Calculated properties

DFT (PBEsol) run on AlB2-type HfB2 (#191), uniaxial ε_[0001] = +3%, ε⊥ = 0 finished: lowest q = 0 optical phonon frequency ν_opt (minus sign if imaginary) = 425.5 1/cm
WC run on Co (Fm-3m), +1% uniaxial strain along [111] finished: atomic volume = 10.5 Å³ per atom [measured: unstrained Co (Fm-3m): volume = 11.13 Å³/atom (291 K, diffraction)]
DFT (PBE) run on Ti3AlSi (Pm-3m) finished: calculated density = 3.397 g/cm³, mean NN distance = 2.489 Å, a-axis length = 4.597 Å, ⟨dNN⟩ (Si site, 6-fold coordination) = 2.298 Å
MACE-MPA-0 (machine-learned potential) run on tetragonal Ba3 O9 Ti2 Zr1 (#123) finished: atomic volume = 13.9 Å³ per atom
DFT (PBEsol) run on cubic Cd1 Li2 Pb1 (#225), using the Li2MgPb cell parameters (remark: without LO-TO splitting) finished: highest phonon wavenumber at q = 0 (without LO–TO splitting) = 291 1/cm
revPBE run on cubic Al1 Be1 (#221) finished: enthalpy of formation = 0.28 eV per atom
CHGNet 0.3.0 (machine-learned potential) run on Nb3GeS4O (P-6m2) finished: second-order elastic constant C11 = 114.1 GPa, second-order elastic constant C12 = 123.9 GPa, second-order elastic constant C13 = 56.25 GPa, second-order elastic constant C33 = 266.2 GPa, second-order elastic constant C44 = 28.18 GPa
DFT (PBEsol) run on tetragonal In1 Rb1 S2 (#122) finished: enthalpy of formation = -0.92 eV per atom
DFT (PBEsol) run on Li4NbO4 (I4/m), +2% biaxial strain in the (001) plane finished: a-axis length = 7.786 Å, unit cell dimension c = 3.206 Å, calculated density = 3.155 g/cm³, mean NN distance = 1.942 Å, d_min(O–first shell) = 1.942 Å, first-shell O bond distance (max.) = 2.053 Å
DFT (PBE) run on Mg2Mn2N (P4/mmm), +1.5% uniaxial strain along [100], other dimensions held (remark: not the ground state) finished: mean NN distance = 2.175 Å, d_min(Mn–first shell) = 1.829 Å, first-shell Mn bond distance (max.) = 3.096 Å
DFT (PBEsol) run on SrPbRu2O6 (I-42m), +1% biaxial strain in the (110) plane finished: net magnetization = 0.31 Bohr magnetons per atom
DFT (LDA) run on rhombohedral Ca1 Mn1 S1 Se1 (#160) (remark: not the ground state; doubtful: it includes the strain energy of another functional's geometry) finished: enthalpy of formation = -1.11 eV per atom
SCC-DFTB (tight binding) run on hexagonal diamond Si finished: atomic volume = 20.4 Å³ per atom [measured: Si (Fd-3m): volume = 20.02 Å³/atom (298 K, diffraction)]
DFT (PBE) run on rhombohedral Cd1 O6 Si2 Zn1 (#146) finished: theoretical Eg^dir = 3.242 eV
DFT (PBE) run on Ge1 Mn1 P2 S6, two-dimensional (2D) nanosheet, using the MnP2GeSe6 cell parameters finished: valence band maximum below the vacuum level = 5.81 eV
RPBE run on monoclinic Ba1 Bi4 O12 Sr1 (#10) (remark: doubtful: it includes the strain energy of another functional's geometry) finished: enthalpy of formation = -1.22 eV per atom
DFT (PBE) run on cryolite-type Na3ScCl6, biaxially strained by -0.8% in the (001) plane finished: theoretical band gap Eg = 4.03 eV
DFT (PBEsol) run on cubic Be4 Mn1 Zn1 (#216) finished: atomic volume = 9.2 Å³ per atom
PET-OMat-S (machine-learned potential) run on monoclinic Cs1 Ga4 H4 Sr1 (#10) finished: enthalpy of formation = -0.24 eV per atom
DFT (r2SCAN) run on monoclinic Ni1 Pt1 Ru2 Si4 (#6) finished: ⟨dNN⟩ (Ru site, 10-fold coordination) = 2.620 Å
DFT (PBEsol) run on orthorhombic Bi1 Hf2 K1 O6 (#25) finished: enthalpy of formation = -2.79 eV per atom
DFT (PBE) run on matlockite-type BaFCl (#129) finished: bulk modulus K = 41 GPa [measured: bulk modulus = 44 GPa (single crystal, 298 K, ultrasonic pulse echo and Brillouin scattering)]
DFT (PBEsol) run on tetragonal Hf1 O7 Sr3 Ti1 (#107), +1.2% strain applied along the [100] axis finished: unit cell dimension c = 20.38 Å, calculated density = 6.041 g/cm³, mean NN distance = 2.123 Å, d_min(Ti–first shell) = 1.911 Å, first-shell Ti bond distance (max.) = 2.028 Å, mean transverse normal strain = -0.235 %
MACE-MPA-0 (machine-learned potential) run on Pb2GeSe3 (P-3m1) finished: enthalpy of formation = -0.44 eV per atom
HSE06@PBE run on ordered W0.5Mo0.5Te2, two-dimensional (2D) nanosheet, ε_biax = +2.4% in plane finished: electron affinity = 3.52 eV
DFT (PBEsol) run on tetragonal O2 Te1 Y2 (#139), ε_biax = +2% in the (001) plane, all other strains zero finished: theoretical Eg^dir = 2.093 eV
TPSS run on Zr2HfCN2 (P3m1), on the lattice of Ti2HfCN2 finished: theoretical band gap Eg = 0.00 eV
DFT (PBEsol) run on PbZrO2Se (P4/mmm), at 6 GPa finished: theoretical band gap Eg = 0.82 eV
MACE-MPA-0 (machine-learned potential) run on trigonal Al2 Ga4 N5 P1 (#156) finished: G_VRH = 70.38 GPa, Hill-averaged Young's modulus = 178.6 GPa, second-order elastic constant C11 = 225.5 GPa, second-order elastic constant C12 = 77.94 GPa, second-order elastic constant C13 = 71.39 GPa, second-order elastic constant C33 = 268.9 GPa
DFT (PBE) run on Cd2AsI, sheet (remark: doubtful) finished: electron affinity = 3.92 eV
PET-OMAD-S (machine-learned potential) run on tetragonal Pb4 Sn1 Te5 (#139) finished: atomic volume = 33.0 Å³ per atom
DFT (PBEsol) run on tetragonal Ge1 Sb2 Se4 (#119), at 1 GPa finished: a-axis length = 5.620 Å, unit cell dimension c = 11.07 Å, calculated density = 6.006 g/cm³, mean NN distance = 2.773 Å